Simulation summary

[r²SCAN] Li2PNO2 (Cmc21), +1% biaxial strain in the (010) plane: static permittivity = 6.4
[GGA-PBEsol] monoclinic MgZn₂O₃ (#9), -1.5% uniaxial deformation along [001]: volume = 11.8 Å³/atom
[AM05] monoclinic CuGaSiO₄ (#12) (remark: doubtful: it includes the strain energy of another functional's geometry): energy of formation = -1.62 eV/atom
[rigid-ion Morse (force field)] orthorhombic Al₂ZrO₅ (#63), under biaxial strain of +2% in the (001) plane: volume = 11.5 Å³/atom
[SCAN] tetragonal ordered MgS₀.₂₅Se₀.₂₅Te₀.₅ (#111), under biaxial strain of +0.5% in the (001) plane: theoretical smallest direct gap = 2.376 eV
[GGA-PBEsol] tetragonal TiTaRu₂ (#123), under biaxial strain of -1% in the (110) plane: lattice constant a = 3.066 Å, lattice constant c = 6.237 Å, density = 12.21 g/cm³, mean distance to the nearest neighbour = 2.634 Å, shortest distance from Ti to its first shell of neighbours = 2.616 Å, longest distance from Ti to its first shell of neighbours = 2.653 Å
[GGA-PBE] α-CsCl (Pm-3m), +1.5% biaxial strain in the (110) plane (remark: without LO-TO splitting): top optical phonon = 78 cm-1; vs expt.: CsCl (Pm-3m): highest zone-centre phonon = 101 cm⁻¹ (film, far-infrared transmission)
[HSE] Rb2KCrF6 (Fm-3m): largest spin moment on one atom = 2.886 μB
[r²SCAN] orthorhombic ordered Ba₀.₅Sr₀.₅ZrO₃ (#38): mean electron mass = 0.56 m_e
[GGA-PBEsol] rhombohedral CdPbSSe (#160), under biaxial strain of +2% in the (101̄0) plane: energy relative to the unstrained cell = 4.990 meV/atom, mean in-plane stress, positive in tension = 1.756 GPa
[PBEsol+SOC] cubic LiMgPtSn (#216): density of states within about 0.2 eV of the Fermi level = 0.269 states/eV per atom, mean Fermi velocity = 9.297 10⁵ m/s
[LDA (VWN)] rhombohedral InSbSe₂Te (#160) (remark: doubtful: the gap is so narrow that the bands may be inverted): mean electron mass = 0.19 m_e
[DFT-LDA] tetragonal LaMgSi (#109): volume = 24.1 Å³/atom
[DFT-LDA] α-MgSO₄, -1.5% uniaxial deformation along [010]: hole mass (harmonic mean over directions) = 1.929 m_e
[PBE+D3(BJ)] SnSi3C4 (Pmm2): energy of formation = 0.05 eV/atom
[PET-OMat-S (machine-learned potential)] hexagonal Ca₂AgAuP₂ (#187): lowest optical phonon at the zone centre (negative if imaginary) = 61.36 cm⁻¹